First-principles data

WC predicts that Ti6BSnSi (P-6) has a density of states within about 0.2 eV of the Fermi level of 0.615 states/eV per atom.

DFT (PBEsol) predicts that rock-salt MgSe (Fm-3m) (+1.5% uniaxial strain along [110]) (remark: without LO-TO splitting) has a top optical phonon of 197 cm⁻¹.

DFT (LDA) predicts that BaSnS2 (No. 14) has a volume of 27 Å³ per atom. As measured, it has a volume of 28.57 Å³/atom (diffraction).

PET-OMat-S (machine-learned potential) predicts that AlB2-type NbB2 (No. 191) has a volume of 9 Å³ per atom.